Simulation summary

| formula | symmetry | system | functional | remark | result | measured |
|---|---|---|---|---|---|---|
| 3C-SiC | F-43m | -0.5% biaxial strain in the (111) plane | LDA | - | strain energy per atom 0.994 meV atom⁻¹; half-trace of the in-plane stress tensor (compression negative) -3.124 GPa | - |
| PtZrS4 | #10 | +2% uniaxial deformation along [001] | PBE0@PBE | - | calculated Eg 1.78 eV | - |
| Ni2YSi2 | #139 | - | r2SCAN | - | electronic DOS in a window of about ±0.2 eV centered on the Fermi energy 0.577 states/eV per atom | - |
| Al2MgNiBe2 | #6 | at 12 GPa | PET-MAD-S 1.6 (machine-learned potential) | - | cell volume per atom 11.8 A^3/atom | - |
| FePd2Co | #8 | - | MACE-MPA-0 (machine-learned potential) | - | lowest optical phonon frequency at Γ (imaginary shown as negative) 94.08 cm-1 | - |
| ZrCl3 (zirconium trichloride) | #193 | [1-100] axis strained by +1.5%, remaining dimensions unchanged | PBE+D3(BJ) | - | strain energy per atom 0.162 meV atom⁻¹; uniaxial tensile stress (negative in compression) 0.297 GPa | - |
| Ti2BiLaO6 | #123 | - | rSCAN | - | net magnetization 0.14 μB/atom | - |
| TiHfPb2O6 | #123 | at 6 GPa | mBJ | doubtful | electron effective mass 0.95 m_e | - |
| SnSrO2 | #99 | - | PBE0@PBE | - | calculated Eg^dir 2.386 eV | - |
| WNbO4 | #65 | -0.75% uniaxial deformation along [100] | PBEsol | - | electronic DOS in a window of about ±0.2 eV centered on the Fermi energy 0.471 states/eV per atom; strain energy per atom 1.253 meV atom⁻¹; uniaxial tensile stress (negative in compression) -4.591 GPa | - |
| Fe3LaO6 | #156 | - | MACE-MPA-0 (machine-learned potential) | not the ground state; doubtful: it relaxed to a cell whose proportions differ from the given one's by over 8% | elastic tensor component C11 132.1 GPa; elastic tensor component C12 103.8 GPa; elastic tensor component C13 40.71 GPa; elastic tensor component C33 39.34 GPa; elastic tensor component C44 32.26 GPa | - |
| Ag2SrAs2 | #139 | using the SrNi2As2 cell parameters | PBE | - | mean nearest-neighbour (NN) spacing 2.601 angstrom; average distance from the Ag site to its 4 nearest neighbors 2.547 angstrom | - |
| HfSi3C4 | #156 | - | GFN1-xTB (tight binding) | doubtful | directionally averaged hole effective mass (harmonic mean) 3.560 m_e | - |
| NbFeSb | F-43m | - | PBEsol | - | E_form -0.42 eV atom⁻¹ | - |
| HfSiO4 (hafnium orthosilicate) | #115 | - | B3LYP | - | calculated Eg 4.15 eV | HfSiO4 (amorphous): band gap 6.0 eV |
| Sb2S3 (antimony sulfide) | - | atomically thin sheet, using the Sb2Se3 cell parameters | HSE06@PBE | - | VBM depth below vacuum 5.94 eV | - |
| SiC7 | #215 | (001) in-plane biaxial strain of +0.8% | MEAM (force field) | - | lowest optical phonon frequency at Γ (imaginary shown as negative) 525.1 cm-1 | - |
| Ru (ruthenium metal) | - | (0001) in-plane biaxial strain of +1% | PBEsol | without LO-TO splitting | highest Γ-point phonon frequency 270 cm-1 | - |
| HfO2 (hafnia) | #137 | - | PBE | - | lattice parameter a 3.603 angstrom; c lattice constant 5.241 angstrom; ρ 10.28 g/cm3; mean nearest-neighbour (NN) spacing 2.074 angstrom; shortest O–neighbor distance in the first coordination shell 2.074 angstrom; largest O–ligand distance in the first coordination shell 2.074 angstrom | HfO2 (phase not stated): density 10.2 g/cm³ |
| CsGeI3 (cesium germanium triiodide) | #221 | using the CsSnI3 cell parameters | PBE0 | - | calculated Eg 2.06 eV | unstrained CsGeI3 (R3m): band gap 1.6 eV |
| SnZn2GeO6 | #146 | - | PBE | - | calculated Eg^dir 1.466 eV | - |
| nickeline (nickel arsenide) | - | +0.75% uniaxial deformation along [11-20] | LDA | - | cell volume per atom 13.5 A^3/atom | unstrained NiAs (P63/mmc): volume 14.07 Å³/atom (diffraction) |
| PbAl2TiO6 | P4/mmm | at 10 GPa | HSE06 | - | calculated Eg 1.21 eV | - |
| AlMoTiC | #164 | (0001) in-plane biaxial strain of +2% | PBEsol | - | lattice parameter a 3.081 angstrom; c lattice constant 13.27 angstrom; ρ 5.565 g/cm3; mean nearest-neighbour (NN) spacing 2.275 angstrom; shortest Ti–neighbor distance in the first coordination shell 2.107 angstrom; largest Ti–ligand distance in the first coordination shell 2.107 angstrom | - |